DFT results

According to DFT (r2SCAN), rhombohedral VFeF6 in R-3 (+1% biaxial strain in the (0001) plane) has a maximum local spin moment of 4.099 μB.
According to DFT-PBEsol, antifluorite Li2O has an atomic volume of 8.0 Å3/atom. Experimentally, it has a volume of 8.18 Å³/atom (diffraction).
At the DFT-PBEsol level, orthorhombic TaRh5 in Cmmm shows an atomic volume of 14.0 Å3/atom.
According to hybrid DFT (HSE06), tetragonal MgCu2ZrTe4 in I-42m has an atomic volume of 30.5 Å3/atom.